Calculated properties

[HSE06] Nb2CrRu (space group Fm-3m): calculated band gap = 0.00 eV
[HSE06] Cd4Cu4As3P (space group I4mm): calculated band gap = 0.00 eV
[HSE12s] Mg2InN (space group P63/mmc): calculated band gap = 0.00 eV
[LDA] Mg2CdHgZn2Te6 (space group P2), biaxial ε∥ = +1.2%, (001) plane (remark: doubtful: the gap is so narrow that the bands may be crossed or inverted): calculated band gap = 0.13 eV
[r2SCAN] CoPt8 (space group I4/mmm), biaxial ε∥ = +1.5%, (001) plane: calculated band gap = 0.00 eV
[HSE06] NbV2CN2 (space group Amm2), in the unit cell of NbMo2CN2: calculated band gap = 0.00 eV
[HSE06] ordered CsMg0.5Cd0.5P (space group P-4m2): calculated band gap = 1.55 eV
[SOGGA] MnP-type nickel monosilicide, uniaxial strain ε = +1.5% along [010]: calculated band gap = 0.00 eV [experiment: unstrained NiSi (Pnma): band gap = 0 eV (a metal, no gap)]
[TM] TlScF6 (space group R-3), uniaxial ε_[0001] = +3.6%, ε⊥ = 0: calculated band gap = 3.88 eV
[HSE06] BaCa4Cd (space group P4/mmm), biaxial ε∥ = +3%, (001) plane: calculated band gap = 0.00 eV
[HSE06] LuC8 (space group P6/mmm), in the unit cell of LaC8: calculated band gap = 0.00 eV
[HSE06+D3(BJ)] Zr3PtS4Se2Te2 (space group P1): calculated band gap = 0.74 eV